Simulation summary

With PBE, we obtain for ordered Ga₀.₅Al₀.₅Ru (space group Fm3̄m) a theoretical band gap of 0.0 eV.

Calculations on Al2AsSb (space group R3m) with HSE06@PBE yield a theoretical band gap of 1.0 eV.

Calculations on ordered Sn₀.₅Si₀.₅O₂ (space group I4₁/a) with PBE yield a theoretical band gap of 1.7 eV.

Calculations on MgCd2Te3 (space group I-4m2) with LDA yield a theoretical band gap of 1.2 eV.

Calculations on BiSbSeTe₂ (space group R3m) (at 3 GPa) with HSE06@PBE (remark: doubtful: the gap is so narrow that the bands may be crossed or inverted) yield a theoretical band gap of 0.0 eV.

With r2SCAN, we obtain for Cu₃Ir (space group I4/mmm) a theoretical band gap of 0.0 eV.

With r2SCANh, we obtain for B₂NP (space group P6̄m2) a theoretical band gap of 0.0 eV.

In experiments on Ga0.75Al0.25N (alloy, P63mc), the band gap is 3.95 eV (film, 106 nm, 300 K, spectroscopic ellipsometry). With HSE06@PBE, we obtain for ordered Ga₀.₇₅Al₀.₂₅N (space group Pm) a theoretical band gap of 3.5 eV.

Calculations on MgReSbBi (space group I4/mmm) with PBE yield a theoretical band gap of 0.0 eV.

Calculations on SrSnS3 (space group R3m) with HSE06@PBE yield a theoretical band gap of 0.7 eV.

When HfO2 (phase not stated) is measured, the band gap is 5.6 eV (approximate, gate dielectric). With WC, we obtain for cubic HfO₂ (space group Fm3̄m) a theoretical band gap of 3.7 eV.

With r2SCAN+rVV10, we obtain for Li2SbBiO6 (space group R3) a theoretical band gap of 2.3 eV.

Experiment gives Bi2Ca (Cmcm) a band gap of 0 eV (a metal, no gap). Calculations on Bi₂Ca (space group Cmcm) with r2SCAN+rVV10 yield a theoretical band gap of 0.0 eV.

With PBE, we obtain for GeSSe (space group P3m1) (ε_[11̄00] = -0.5%, uniaxial) a theoretical band gap of 0.0 eV.

Calculations on Pb2TiSnO6 (space group Pmm2) with revPBE yield a theoretical band gap of 1.8 eV.

With r2SCAN+rVV10, we obtain for GeBi₂Sb₂Te₇ (space group P3̄m1) a theoretical band gap of 0.4 eV.

Calculations on PdTeSe (space group P3m1) (-1% (112̄0) biaxial strain) with PBE+D3(BJ) yield a theoretical band gap of 0.0 eV.

Calculations on ordered GaTe₀.₂₅Se₀.₇₅ (space group P3m1) with PBE+D3(BJ) yield a theoretical band gap of 0.5 eV.

Calculations on InNbO4 (space group P-4m2) (at 4 GPa) with GW (G₀W₀@PBE) yield a theoretical band gap of 3.0 eV.

With LDA, we obtain for InBa₂SbO₆ (space group P4/mmm) a theoretical band gap of 0.0 eV.

Calculations on NiMnP (space group P6̄2m) with LAK yield a theoretical band gap of 0.0 eV.

Calculations on ordered Hf₀.₂₅Zr₀.₇₅Se₂ (space group P4̄3m) (at 0.5 GPa) with PBEsol yield a theoretical band gap of 0.4 eV.

With HSE06@PBE, we obtain for MoWO6 (space group P4mm) a theoretical band gap of 1.8 eV.

Calculations on ZrMo3Te8 (space group Pm) with vdW-DF-C09 yield a theoretical band gap of 0.0 eV.

With PBE0@PBE, we obtain for Sn₅PbBa₄O₁₅ (space group P4/mmm) (sheared by +6.75% between the [100] and [001] axes) a theoretical band gap of 3.2 eV.

With rev-vdW-DF2, we obtain for WSbS₃ (space group P3m1) a theoretical band gap of 0.0 eV.

With r2SCAN+D3(BJ), we obtain for Bi₄P₂Te₅Se (space group P3m1) (+1% (101̄0) biaxial strain) a theoretical band gap of 0.0 eV.

Calculations on ordered Sn₁.₅Si₁.₅C (space group P3m1) (at the lattice parameters of Ge₃Si₃C₂) with PBE yield a theoretical band gap of 0.0 eV.

With PBEsol, we obtain for Nb₂TaTi₂N₅ (space group C2/m) (+2% (010) biaxial strain) a theoretical band gap of 0.0 eV.

As measured, unstrained AlP (F-43m) has a band gap of 2.45 eV (300 K, indirect). With PBE, we obtain for cubic AlP (-0.8% (110) biaxial strain) a theoretical band gap of 1.5 eV.

With PBEsol, we obtain for Rh5B4 (space group P63/mmc) (+2% uniaxial strain along [11-20], other dimensions held) a theoretical band gap of 0.0 eV.

With r2SCAN, we obtain for Ni2InBi (space group P4mm) (at 12 GPa) a theoretical band gap of 0.0 eV.